First-principles data

Crystal; Space group; Functional; Result; expt.
SrGa2Te2Se2; No. 66; r2SCAN+rVV10; cell volume per atom 29.9 Å3/atom; -
Zr8ZnSn2; No. 12; r2SCAN; "ρλ figure of merit along the worst transport axis 22.2 ×10⁻¹⁶ Ω m²; current spin polarization -1 %"; -
USeI; No. 59; r2SCAN+rVV10; "mean Bader basin volume V_Bader of U 23.5 Å^3; mean Bader basin volume V_Bader of Se 37.4 Å^3; mean Bader basin volume V_Bader of I 51.7 Å^3"; -
BaSrPdO3; C2/m; HSE06; "computed smallest valence-to-conduction band separation at the same k-point 2.28 eV; computed SOC-corrected band gap 2.01 eV"; -
Mg3Si2O5(OH)4; P63cm; r2SCAN+rVV10; "electron effective mass in the ab plane 0.49 m_0; conduction-band effective mass along c 0.60 m_0"; -
calcium zirconate; No. 140; r2SCAN; cell volume per atom 13.2 Å3/atom; CaZrO3 (Pm-3m): volume 12.99 Å³/atom (diffraction)
TlBaSBr; No. 160; r2SCAN+rVV10; "number of electrons in occupied 6s states per Tl atom 1.9; band center ε_6s − E_VBM of occupied Tl states -3.83 eV; number of electrons in occupied 6p states per Tl atom 0.9; number of electrons in occupied 5p states per Ba atom 6.0; band center ε_5p − E_VBM of occupied Ba states -11.97 eV; number of electrons in occupied 3p states per S atom 5.1"; -
Fe2SnP; No. 59; r2SCAN; formation enthalpy -0.17 eV per atom; -
ZrPd4Zn3; No. 166; r2SCAN; "elastic tensor component C11 220 GPa; elastic tensor component C12 130 GPa; elastic tensor component C13 111 GPa; elastic tensor component C33 246 GPa; elastic tensor component C44 18.1 GPa; elastic tensor component C14 -25.5 GPa"; -
Tl2CuS6; No. 15; r2SCAN+rVV10; ρλ figure of merit along the worst transport axis 192 ×10⁻¹⁶ Ω m²; -
KAu2AsS4; I222; r2SCAN+rVV10; formation enthalpy -0.39 eV per atom; -
CuIn2AsS2; No. 119; r2SCAN; "real part of the dielectric function at 633 nm 8.6; imaginary part of the dielectric function at 633 nm 2.9"; -
Ta6NbW; Cmmm; r2SCAN; "width of the energy range where the principal components of Re ε differ in sign 0.00 eV; interband ε2 averaged over 800–2500 nm 12"; -
LaBi3O4I4; No. 38; r2SCAN+rVV10; computed energy gap 2.04 eV; -
Cr2W3O12; No. 148; r2SCAN+U shifted to the HSE06 gap; "direct optical absorption onset E_onset at 1 μm⁻¹ 4.75 eV; computed energy difference ΔE (absorption onset minus band gap) 0.02 eV; direct optical absorption onset E_onset at 10 μm⁻¹ 5.01 eV; optical absorption coefficient for vertical transitions at a wavelength of 589 nm 0.00 per μm; photovoltaic efficiency limit of a 0.5 μm film from direct optical transitions 0.0 %"; -
Y2C2Se; No. 15; r2SCAN; "interband part of Im ε(ω) at a photon energy of 0.5 eV 60; interband part of Im ε(ω) at a photon energy of 0.75 eV 32; interband part of Im ε(ω) at a photon energy of 1 eV 16; interband part of Im ε(ω) at a photon energy of 1.25 eV 8.8; interband part of Im ε(ω) at a photon energy of 1.5 eV 7.9; interband part of Im ε(ω) at a photon energy of 2 eV 3.8"; -